## KCu3S2 (P-3m1)
r2SCAN meta-GGA results
lattice constant a: 5.175 Å
lattice constant c: 5.996 Å
density: 3.509 g/cm³
mean distance to the nearest neighbour: 2.357 Å
lab value: KCu3S2 (CsAg3S2 type, C2/m): density = 4.46 g/cm³ (X-ray density, X-ray diffraction)

## CsK2Au3Bi2 (R-3m), keeping the CsRb2Au3Bi2 lattice
DFT (PBEsol) results
remark: doubtful
mean electronic relative permittivity: 11.18
long-wavelength refractive index (mean over directions): 3.343

## LaAu2GeSi (I4mm)
HISS results
density of states within about 0.2 eV of the Fermi level: 0.217 states/eV per atom
shear modulus (Hill average): 57.70 GPa
Young's modulus (Hill average): 147.9 GPa
elastic constant C11: 188.9 GPa
elastic constant C12: 51.07 GPa
elastic constant C13: 89.14 GPa

## Sn6Se2Te3S (C2)
DFT (PBEsol) results
highest zone-centre vibration of the computed cell: 142.8 cm⁻¹

## ZrMo2O8 (Pmn21), +1.6% biaxial strain in the (001) plane
r2SCAN meta-GGA results
energy relative to the unstrained cell: 2.996 meV/atom
mean in-plane stress, positive in tension: 1.553 GPa

## Sc2NiZn (Cmmm)
PBEsol+DMFT results
largest lasting moment of a d shell in the paramagnet: 0.065 μB
largest instantaneous moment of a d shell: 1.025 μB
mass enhancement of the quasiparticles: 1.085

## Ca4CuZn (P4/mmm)
DFT (PBEsol) results
resistivity times mean free path, ρλ (in the basal plane): 14.37 10⁻¹⁶ Ω m²
resistivity times mean free path, ρλ (along c): 15.30 10⁻¹⁶ Ω m²
Poisson's ratio (Hill average): 0.248
longitudinal speed of sound in a polycrystal: 4.195 km/s
transverse speed of sound in a polycrystal: 2.429 km/s
elastic Debye temperature: 264.1 K

## Ni6Au3Zn2Cu (C2/m)
PBEsol+DMFT results
largest lasting moment of a d shell in the paramagnet: 0.300 μB
largest instantaneous moment of a d shell: 0.995 μB
mass enhancement of the quasiparticles: 2.062

## CsKS (R-3m)
DFT-LDA results
remark: without LO-TO splitting
highest zone-center phonon: 193 cm⁻¹

## NaScS2O8 (P-3m1)
DFT-LDA results
lowest optical phonon at the zone centre (negative if imaginary): 27.83 cm⁻¹
mean electronic relative permittivity: 2.953
long-wavelength refractive index (mean over directions): 1.718
birefringence (extraordinary less ordinary index): -0.043
lab value: NaScS2O8 (β): refractive index = 1.569 (single crystal, at 589 nm, greatest principal value)

## Mg2Pb2SeTe3 (P-4m2)
r2SCAN meta-GGA results
electron effective mass: 0.67 electron masses

## hcp Au (P63/mmc)
vdW-DF-C09 results
density of states within about 0.2 eV of the Fermi level: 0.288 states/eV per atom

## ZrV2S4Se2 (P-3m1)
PBEsol+DMFT results
largest lasting moment of a d shell in the paramagnet: 0.898 μB
largest instantaneous moment of a d shell: 1.960 μB
mass enhancement of the quasiparticles: 1.847

## CaPtAs (P-6m2)
vdW-DF2 results
formation energy: -1.03 eV per atom

## MgSe2 (I4/mcm)
SOGGA11 results
volume: 20.1 Å³ per atom

## SrPb3S4 (R-3m), uniaxially strained by -0.5% along [1-100]
r2SCAN meta-GGA results
remark: without LO-TO splitting
highest zone-center phonon: 251 cm⁻¹

## MgZr3Zn2NiAl2 (Amm2)
DFT (PBEsol) results
calculated band gap: 0.00 eV

## HgZn3S4 (Cm), under 1 GPa
HSE06 hybrid DFT results
calculated smallest direct gap: 2.284 eV

## CuV2O6 (P-1), uniaxially strained by +1% along [001]
MACE-MPA-0+D3(BJ) (machine-learned potential) results
remark: without LO-TO splitting
highest zone-center phonon: 845 cm⁻¹

## Sc3N2 (P-3m1)
DFT (PBEsol) results
lowest optical phonon at the zone centre (negative if imaginary): 153.4 cm⁻¹
resistivity from phonons at 300 K (in the basal plane): 11.57 μΩ cm
resistivity from phonons at 300 K (along c): 78.38 μΩ cm
electron-phonon coupling constant λ: 0.182
electrons' mean free path at 300 K: 12.44 nm

## ThOsH6 (R-3m), under 2 GPa
r2SCAN meta-GGA results
remark: without LO-TO splitting
highest zone-center phonon: 2132 cm⁻¹

## Hf2SSe2Te (P3m1)
rev-vdW-DF2 results
volume: 26.0 Å³ per atom

## PbSi7C8 (P-4m2)
GFN1-xTB (tight binding) results
lowest optical phonon at the zone centre (negative if imaginary): 83.08 cm⁻¹

## AuSbAs (P3m1)
mBEEF results
remark: doubtful
mean Fermi velocity: 9.389 10⁵ m/s

## open-framework Si (Si24) (Cmcm), under biaxial strain of +1% in the (010) plane
r2SCAN meta-GGA results
volume: 22.1 Å³ per atom
lab value: unstrained Si (Fd-3m): volume = 20.02 Å³/atom (300 K, diffraction)

## LaPdAs (F-43m)
PET-OMat-S (machine-learned potential) results
volume: 24.3 Å³ per atom

## alpha-AgGaO2, uniaxially strained by -1% along [0001]
HSE06 hybrid DFT results
calculated smallest direct gap: 3.565 eV
lab value: unstrained AgGaO2 (Pna21): band gap = 2.2 eV (powder)

## alpha-cristobalite GeO2, (110) in-plane biaxial strain of +3%, no out-of-plane cell relaxation
r2SCAN meta-GGA results
calculated band gap: 4.18 eV
lab value: unstrained GeO2 (rutile, P42/mnm): band gap = 4.68 eV

## sphalerite (ZnS), uniaxial [001] strain of +2%, laterally clamped
DFT (PBEsol) results
energy relative to the unstrained cell: 2.238 meV/atom
uniaxial stress, positive in tension: 2.098 GPa

## SrNiF6 (R-3m), under biaxial strain of -3% in the (11-20) plane
DFT (PBEsol) results
remark: without LO-TO splitting
highest zone-center phonon: 636 cm⁻¹

## LiIrGa2 (Fm-3m)
r2SCAN meta-GGA results
density of states within about 0.2 eV of the Fermi level: 0.355 states/eV per atom
mean Fermi velocity: 8.731 10⁵ m/s
Drude plasma energy (mean over directions): 7.530 eV
resistivity times mean free path, ρλ (mean over directions): 8.297 10⁻¹⁶ Ω m²

## MgZn4S4Te (R3m)
DFT-LDA results
remark: doubtful: the gap is so narrow that the bands may be inverted
electron effective mass: 0.13 electron masses